Rb2GaAs2 (P21/c): theory against experiment

Volume
- experiment: 34.19 Å³/atom (diffraction)
- calculated, r²SCAN+rVV10: 33.63 Å³/atom